Calculated properties

With PBEsol, we obtain for cubic Na₃MoF₆ (Fm3̄m, #225) (under an applied pressure of 15 GPa) a volume of 12.2 Å3/atom.
Calculations on rhombohedral Mo₆SbS₈ (R3̄, #148) with LDA yield a volume of 17.5 Å3/atom.
Calculations on monoclinic ordered Ga₀.₅Al₀.₅Bi (Cm, #8) with PBE yield a volume of 33.4 Å3/atom.
With PBE+D3(BJ), we obtain for hexagonal AlB₅N₆ (P6̄m2, #187) a volume of 10.2 Å3/atom.
Calculations on tetragonal Cs₂PbGeI₆ (P4/mmm, #123) with PET-OMat-S (machine-learned potential) yield a volume of 48.1 Å3/atom.
With PBE+D3(BJ), we obtain for hexagonal Mo₃ReS₈ (P6̄m2, #187) a volume of 17.2 Å3/atom.
With PBE, we obtain for triclinic Zr₇As₄O₈ (P1̄, #2) a volume of 16.9 Å3/atom.
With PBEsol, we obtain for rhombohedral ordered Ga₀.₅Al₀.₅Sb (R3m, #160) a volume of 29.0 Å3/atom.
Calculations on Ge2C (P3m1) with PBEsol yield a volume of 14.9 Å3/atom.
Calculations on trigonal Au₃Cu₅In₈ (P3̄m1, #164) with vdW-DF-cx yield a volume of 20.1 Å3/atom.
With PBE, we obtain for monoclinic MnFe₄Pt₂Co₃ (Pm, #6) a volume of 12.7 Å3/atom.
With PET-OMat-S (machine-learned potential), we obtain for Cd2MgZnTe4 (Ama2) a volume of 34.1 Å3/atom.
With PBEsol, we obtain for zinc-blende ZnS (F4̄3m, #216) (under biaxial strain of +1% in the (001) plane) a volume of 19.3 Å3/atom. Experimentally, unstrained ZnS (F-43m) has a volume of 19.09 Å³/atom (diffraction).
With r2SCAN, we obtain for Hf2V2GeSi (P4mm) a volume of 16.1 Å3/atom.
Calculations on Li6PBi (P-6m2) (-1.5% biaxial strain in the (0001) plane) with PBE yield a volume of 17.5 Å3/atom.
With PET-OMat-S+D3(BJ) (machine-learned potential), we obtain for hexagonal InTe (P6̄m2, #187) (under biaxial strain of -0.75% in the (0001) plane) a volume of 34.9 Å3/atom. Measurements on unstrained InTe (Fm-3m) find a volume of 29.22 Å³/atom (diffraction).